DFT results

Formula; Symmetry; Case; expt.; Method; Remark; Result
trigonal ordered WS0.5Se1.5; P-3m1, trigonal; -; -; GFN1-xTB (tight binding); -; average volume per atom 18.4 Å^3/atom
cubic AgCl6K2Sb; -; under 2 GPa; -; PBEsol; -; lowest ω_opt(Γ) (< 0 if imaginary) -71.68 cm-1
tetragonal O6RuSnSr2; P4/mmm, tetragonal; under 8 GPa; -; PBE; "not the ground state; doubtful"; "spin polarization around the Fermi energy -4.30 %; maximum local spin moment 1.180 μB"
TaRu2Al; P4/mmm; +1.5% uniaxial strain along [100], other dimensions held; -; PBE; -; "average DOS within approximately ±0.2 eV of the Fermi level 0.252 states/eV per atom; average electron speed at the Fermi level 4.075 10⁵ m/s; energy relative to the unstrained structure 3.877 meV per atom; axial stress under uniaxial loading (tensile positive) 5.708 GPa"
trigonal Co2Fe3Mn; P-3m1, trigonal; biaxially strained by +1% in the (10-10) plane; -; AM05; -; magnetic moment 2.12 μB per atom
hexagonal AlCo; P-6m2, hexagonal; -; -; r2SCAN; -; magnetic moment 0.47 μB per atom
trigonal ordered In0.5Ga0.5N; P3m1, trigonal; -3% uniaxial strain parallel to [11-20]; In0.5Ga0.5N (alloy, wurtzite, P63mc): band gap = 1.75 eV (film, 295 K, optical absorption); PBE0@PBE; -; calculated minimum direct band gap 1.863 eV
Sc5AlN6; C2/m; +3% biaxial strain in the (001) plane, other dimensions held; -; PET-OMat-S (machine-learned potential); -; "energy relative to the unstrained structure 29.19 meV per atom; average in-plane stress (tensile positive) 13.25 GPa"
rhombohedral CdPSbSn; R3m, rhombohedral; -; -; r2SCAN; doubtful: the gap is so narrow that the bands may be inverted; directional harmonic mean hole mass ⟨1/m_h*⟩⁻¹ 0.090 m_0
Ni2Ge; P63/mmc; -2% biaxial strain in the (0001) plane; -; r2SCAN; -; average DOS within approximately ±0.2 eV of the Fermi level 0.587 states/eV per atom
NdGa; Cmcm; -1% biaxial strain in the (010) plane; unstrained NdGa (Cmcm): volume = 26.04 Å³/atom (diffraction); PET-OMat-S (machine-learned potential); -; average volume per atom 26.2 Å^3/atom
B2NP; P3m1; -; -; MACE-MPA-0 (machine-learned potential); -; "shear modulus (VRH average) 91.64 GPa; modulus of elasticity (Hill average) 236.4 GPa; C11 278.7 GPa; C12 108.8 GPa; C13 120.5 GPa; C33 484.3 GPa"
tetragonal BaFe2O6Pb; P4/mmm, tetragonal; -; -; RPBE; -; maximum local spin moment 2.944 μB
orthorhombic MoSe8TaW2; Pmm2, orthorhombic; biaxially strained by -1% in the (010) plane; -; GFN1-xTB (tight binding); -; average volume per atom 18.4 Å^3/atom
trigonal MgN2Sn; P3m1, trigonal; -; MgN2Sn (alloy, Fm-3m): band gap = 2.3 eV; HSE06; -; calculated energy band gap 0.72 eV
rhombohedral ordered K0.5Li0.5Ta0.5Nb0.5S3; R3, rhombohedral; -; -; PBEsol; -; average volume per atom 20.7 Å^3/atom
cubic Al4FeHgSe8; F-43m, cubic; biaxially strained by +1.5% in the (001) plane; -; PBEsol; -; "maximum local spin moment 3.244 μB; energy relative to the unstrained structure 2.209 meV per atom; average in-plane stress (tensile positive) 1.098 GPa"
monoclinic ordered PdGe0.5Si0.5; P21, monoclinic; (100) biaxial strain, ε_∥ = +3%, ε_⊥ = 0; -; PBEsol; doubtful; energy relative to the unstrained structure 21.64 meV per atom
cubic GeMn3; Pm-3m, cubic; -; GeMn3 (D0_22, I4/mmm): saturation moment per atom = 0.23 μB (298 K, composition Mn3.4Ge); RPBE; -; magnetic moment 1.56 μB per atom
orthorhombic NbP2V; Imm2, orthorhombic; biaxially strained by -1.5% in the (001) plane; -; revTPSS; -; average electron speed at the Fermi level 2.717 10⁵ m/s
α-N4Si3; P31c, trigonal; uniaxial ε_[0001] = +2.4%, ε_⊥ = 0; N4Si3 (amorphous): electron mass = 0.5 m_e (film, approximate value); GFN1-xTB (tight binding); -; effective mass of electrons 0.98 m_0
orthorhombic O6PbSrZr2; Pmm2, orthorhombic; +1.5% uniaxial strain parallel to [010]; -; HSE06@PBE; -; calculated energy band gap 4.78 eV
rhombohedral CoNiSi8V2; R3m, rhombohedral; biaxially strained by -1% in the (0001) plane; -; PBE; -; average volume per atom 13.9 Å^3/atom
monoclinic BiO2Rb; C2/c, monoclinic; -; -; AM05; -; average volume per atom 21.8 Å^3/atom